Simulation summary

At the DFT-r2SCAN level, A-type dipraseodymium trioxide (space group No. 164) shows a formation energy of -3.55 eV per atom. Measurements on it find a formation enthalpy of -3.78 eV/atom (A-type hexagonal, 298 K).

At the DFT-r2SCAN level, the (110) surface of BaSrAuSn (space group F-43m) shows a work function of 2.79 eV.

At the DFT code (PBE-D3) level, TON-type SiO2 with 3 CH2 bridges shows a static permittivity of 3.75, a binding of H2O of 47.2 kJ/mol and a density of 1.92 g/cm³.

According to DFT-r2SCAN, Pt6Bi2P (space group No. 139) has a formation energy of -0.26 eV per atom.

According to r2SCAN+rVV10, 12R-plumbous iodide has a volume of 42.4 Å³ per atom. In the lab, it shows a volume of 41.84 Å³/atom (diffraction).

According to DFT-r2SCAN, a (0 0 1)-oriented LaLu3Ir4 surface (space group No. 123) (alternative slab cut) has a surface energy of 2.11 J/m².

According to DFT-r2SCAN, PrCo4B4 (space group No. 86) has a density of 7.45 g/cm³, an energy above competing phases of 6 meV/atom and a states at Fermi level of 0.39 per eV per atom.

According to DFT-r2SCAN, BaMo4As3 (space group No. 123) has a formation energy of -0.21 eV per atom.

According to DFT-HSE06, In3TaSe4 (space group No. 217) has a calculated least direct gap of 2.18 eV.

According to r2SCAN+rVV10, Cs2Ge2O3 (space group No. 199) has a density of 4.92 g/cm³, an energy above competing phases of 56 meV/atom and a cohesive energy of 4.22 eV/atom.

At the VASP (PBEsol) level, GaAs doped to 10^20 cm⁻³ with beryllium, grown at 900 °C in 10^−1 bar of hydrogen with the anion chemical potential a fraction 0.7 of the way from the anion-poor to the anion-rich limit, and subsequently annealed at 400 °C (remark: in holes, at the solubility limit) shows a log10 of the doping limit per cm³ of 20.89.

According to DFT-r2SCAN, BaRh2 (space group No. 194) has a density of 9.37 g/cm³, an energy above competing phases of 40 meV/atom, a cohesive energy of 4.42 eV/atom and a states at Fermi level of 0.99 per eV per atom.